{"formula": "T-phase bismuth ferrite", "case": "biaxially strained by -0.8% in the (001) plane", "xc": "rev-vdW-DF2", "average volume per atom [Å³ per atom]": 13.0, "lab value": "unstrained BiFeO3 (R3c): volume 12.40 Å³/atom (10 K, diffraction)"}